Calculated properties

Formula & Space group & System & Method & Result & experimental value \\
\hline
aragonite calcium carbonate & Pnma & - & DFT-r2SCAN & magnetization M 0.0 μB/atom & - \\
PrIrCl & R-3m & - & r2SCAN+D4 & bulk modulus B 44 GPa & - \\
PtIn$_7$Se$_{20}$ & P1 & - & r2SCAN+rVV10 & enthalpy of formation -0.4 eV/atom & - \\
WC-type niobium mononitride & P-6m2 & Al at an interstitial site (Al$_\text{i}$) & DFT-r2SCAN & E$_{bind}$ (single Al interstitial) -7.78 eV; voltage for inserting one aluminum atom -2.59 V; relaxation volume of one Al interstitial 15.2 Å³; change in total magnetic moment of the cell on adding one Al atom 0.00 μ_B & - \\
LaMo$_6$Se$_4$S$_4$ & P1 & - & DFT-r2SCAN & enthalpy of formation -1.0 eV/atom & - \\
InCrO3 & Pnma & - & DFT-HSE06 & computed lowest direct bandgap 3.32 eV; computed electronic band gap E$_g$ with SOC included 3.06 eV & - \\
Cu$_2$ZnGeTe$_3$S & Cm & (010) surface & r2SCAN+rVV10 & surface energy 0.6 J/m² & - \\
chalcopyrite BeSnAs$_2$ & - & - & the study of doping limits (r2SCAN+rVV10, against HSE06's band edges) & n-type Fermi-level pinning position below the conduction band edge 0.115 eV; p-type Fermi-level pinning energy above the valence-band maximum -0.40 eV & - \\
GaAl$_2$N$_3$ & Cm & - & HSE06+D3 & computed VBM–CBM gap 4.9 eV & GaAl2N3 (alloy, P63mc): band gap = 4.87 eV (film, optical transmittance and reflectance) \\
DyRhH2 & P4/mmm & (101) surface & RPA, on RPBE's structures & CO adsorption energy E$_{ads}$ calculated within the random-phase approximation (RPA) -1.22 eV & - \\
ZnNiTe$_3$O$_8$ & C2 & (111) surface & the study of adsorption in HSE06+D4 (starting from r2SCAN's structures) & HSE06-D4 adsorption energy of OH 1.57 eV & - \\
Zr$_2$MoSi$_2$ & P4/mbm & - & DFT-r2SCAN & shear modulus μ 110 GPa; tensile modulus 272 GPa & - \\
GeVO$_4$ & I4$_1$md & - & r2SCAN+U & computed lowest direct bandgap 1.54 eV & - \\
Sc$_5$AsSe$_5$ & C2/m & - & DFT-r2SCAN & atomic volume 22 Å³/atom & - \\
TaW & Cmmm & Cl at an interstitial site (Cl$_\text{i}$) & DFT-r2SCAN & E$_{bind}$ (single Cl interstitial) -4.02 eV; relaxation volume of one Cl interstitial 19.0 Å³; change in total magnetic moment of the cell on adding one Cl atom 0.00 μ_B & - \\
ZrAgZn & P6$_3$/mmc & (10-12) surface & DFT-r2SCAN & surface energy 1.4 J/m² & - \\
θ-CuGa$_2$ & - & (102) surface & DFT-r2SCAN & workfunction 4.4 eV & - \\
ordered In$_{0.5}$Al$_{0.5}$Bi & I-42d & (100) surface & DFT-PBEsol & surface energy 0.5 J/m² & - \\
Ba$_2$OTe & P4/nmm & - & DFT-r2SCAN & high-frequency dielectric constant ε$_∞$ (r2SCAN) 4.84 & - \\
TiSb$_3$C$_8$N$_8$H$_{20}$F$_{24}$ & P1 & - & r2SCAN+rVV10 & enthalpy of formation -1.3 eV/atom & - \\
CsCl-type RuSi & Pm-3m & - & DFT-PBEsol & magnetization M 0.0 μB/atom & - \\
SrBiMnFeO6 & R3 & - & r2SCAN+U+rVV10 & atomic volume 12 Å³/atom & - \\
LuBi$_3$Cu$_4$W$_8$O$_{32}$ & P-1 & - & DFT-HSE06 & enthalpy of formation -1.9 eV/atom & - \\
ordered Ba$_3$La$_2$Zr$_{0.25}$Ti$_{1.75}$Nb$_2$O$_{15}$ & P3m1 & - & DFT-HSE06 & computed electronic band gap E$_g$ with SOC included 4.08 eV & - \\